{"formula": "FrCsS", "sg": "P4/nmm", "xc": "rev-vdW-DF2", "mean atomic volume [Å3/atom]": 45.3}
{"formula": "Mg2FeTi3N6", "sg": "Imma", "xc": "r2SCAN meta-GGA", "density ρ [g/cc]": 4.79, "E_compound − E_competing phases [meV atom⁻¹]": 48, "cohesive energy E_c [eV atom⁻¹]": 5.59, "DOS at the Fermi level [per eV per atom]": 0.17}
{"formula": "Y2SiO5", "sg": "No. 14", "lab value": "Y2SiO5 (C2/c): optical gap 6.69 eV (8 K)", "xc": "r2SCAN meta-GGA", "theoretical bandgap energy [eV]": 5.40}
{"formula": "TlLaTe2", "sg": "No. 166", "xc": "r2SCAN+rVV10", "compression modulus [GPa]": 33}